With PBEsol, we obtain for hexagonal SrPd5 (P6/mmm) a ΔE_f of -0.34 eV per atom.
Calculations on cubic HfAuAl (F-43m) with rMGGAC yield an electron effective mass of 0.35 m0.
Calculations on rhombohedral Mg3Nb2O8 (R-3m) with SevenNet-l3i5 (machine-learned potential) yield a ΔE_f of -2.63 eV per atom.
Calculations on Fe6CoNi2Pd3 (C2/m) with PET-OMat-S (machine-learned potential) yield a VRH shear modulus G of 76.45 GPa, an E_Hill of 197.8 GPa, a highest phonon frequency at q = 0 for the cell used in the calculation of 281.9 1/cm, an enthalpy of mixing ΔH_mix from the Cmmm end members Fe2NiPd and Fe2CoPd of 0.085 meV atom⁻¹, a ν_VRH of 0.294 and a longitudinal sound velocity v_l (polycrystalline) of 5.360 km/s.
Experiment gives FePt (P4/mmm) a saturation moment per atom of 1.7 μB (magnetization). With r2SCAN, we obtain for orthorhombic iron platinum (Amm2) a magnetic moment of 1.75 μB per atom.
Calculations on rhombohedral Rb3AuSeS (R3c) with HLE16 yield a calculated VBM–CBM gap of 3.30 eV.
Calculations on orthorhombic Ag4Al3 (Immm) (-2% isotropic strain within the (001) plane) with r2SCAN yield a cell volume per atom of 16.0 Å3/atom.
Calculations on Ba2ZnWO6 (Fm-3m) with HSE06 yield a calculated VBM–CBM gap of 4.30 eV.
With PBEsol, we obtain for tetragonal Li2RaGeSe4 (I-42m) (-1.6% isotropic strain within the (001) plane) a strain-induced change in total energy of 2.751 meV atom⁻¹ and an average in-plane normal stress (+ tensile, − compressive) of -1.068 GPa.
With r2SCAN, we obtain for monoclinic Ti2Zr2N3 (C2/m) a DOS near E_F (about ±0.2 eV) of 0.366 states/eV per atom.
With RS-DDH, we obtain for trigonal ordered Rb0.5K2.5P (P3m1) a calculated minimum direct energy gap of 1.099 eV.
With vdW-DF3-opt2, we obtain for YPt5Al2 (I4/mmm) a cell volume per atom of 15.8 Å3/atom.
With HSE06, we obtain for rhombohedral SrB2HfO6 (R-3c) a calculated minimum direct energy gap of 7.151 eV.
With mBEEF, we obtain for orthorhombic MgCuO2 (Cmme) (+1.5% [010] uniaxial strain) a DOS near E_F (about ±0.2 eV) of 0.258 states/eV per atom.
In the lab, SrAl4O7 (C2/c) shows an optical gap of 5.11 eV (powder, doped with 15% Dy3+, combustion synthesis, UV absorption). Calculations on monoclinic strontium dialuminate (C2/c) (+1% isotropic strain within the (001) plane) with CAM-B3LYP yield a calculated minimum direct energy gap of 8.727 eV.
With MS-PBEl, we obtain for orthorhombic V3Al4 (Immm) a DOS near E_F (about ±0.2 eV) of 0.738 states/eV per atom.
With HSE06, we obtain for Zr2As (I4/mmm) (at 4 GPa) a calculated VBM–CBM gap of 0.00 eV.
With MACE-MPA-0 (machine-learned potential), we obtain for GaSbO4 (P21/c) a bulk modulus K of 176 GPa.
Calculations on orthorhombic ordered Ge1.5Si1.5C (Pmm2) (pressure: 1.5 GPa) with N12 yield a DOS near E_F (about ±0.2 eV) of 0.059 states/eV per atom.
Calculations on tetragonal MgY2 (P4/mmm) with PBEsol yield a DOS near E_F (about ±0.2 eV) of 1.331 states/eV per atom, a polarization-averaged intraband plasma energy of 2.705 eV, an in-plane Drude plasma frequency of 2.836 eV, a ħω_p,c of 2.422 eV, a ρ_0λ averaged over transport directions of 16.45 10⁻¹⁶ Ω m² and an in-plane ρ_0 × λ (⊥ c) of 15.37 10⁻¹⁶ Ω m².
Calculations on orthorhombic ordered V3W0.5Mo0.5 (Amm2) with r2SCAN yield a DOS near E_F (about ±0.2 eV) of 1.286 states/eV per atom.
Calculations on tetragonal lead(II) titanate with evGW0@r²SCAN yield a calculated minimum direct energy gap of 4.032 eV.
With PBEsol, we obtain for CaAg3Ge (P4mm) an elastic modulus C33 of 116.0 GPa, an elastic modulus C44 of 29.61 GPa, a polarization-averaged intraband plasma energy of 5.088 eV, an in-plane Drude plasma frequency of 5.158 eV, a ħω_p,c of 4.945 eV and a ρ_0λ averaged over transport directions of 13.79 10⁻¹⁶ Ω m².
Calculations on GeSi3 (P2/m) with PBEsol yield a v_t (polycrystal) of 4.334 km/s and a Debye temperature (elastic) of 520.5 K.
Calculations on tetragonal ZnGa2SnN4 (I-4) with HSE06 (remark: doubtful: it includes the strain energy of another functional's geometry) yield a ΔE_f of -0.25 eV per atom.
With r2SCAN, we obtain for Cd3Be2SeTe4 (I-4m2) an electron effective mass of 0.13 m0.
With HSE06, we obtain for tetragonal MoVIr2 (P4/mmm) (at the lattice parameters of NbVIr2) a DOS near E_F (about ±0.2 eV) of 0.695 states/eV per atom and a ⟨v_F⟩ of 5.368 10⁵ m/s.
Calculations on trigonal GeSi6C (P3m1) (+1.5% isotropic strain within the (0001) plane) with LDA yield a frequency of the lowest Γ-point optical mode (negative values denote imaginary frequencies) of 67.63 1/cm.
With PBEsol, we obtain for tetragonal NiZn2Si (I-4m2) a bulk modulus K of 139 GPa.
With PBEsol+DMFT, we obtain for orthorhombic divanadium pentoxide (Pmmn) (+1.5% [010] uniaxial strain) a max. long-lived d moment (PM state) of 0.059 μB and an instantaneous d-shell moment (maximum over sites) of 1.462 μB.
With SCAN+rVV10, we obtain for Hf2TiRu3Fe3Si3 (Imm2) a hole conductivity effective mass (directional harmonic mean) of 0.306 m0.
Calculations on rhombohedral CdHg2Cu2Te5 (R3m) with PET-OMAD-S (machine-learned potential) yield a bulk modulus K of 46 GPa.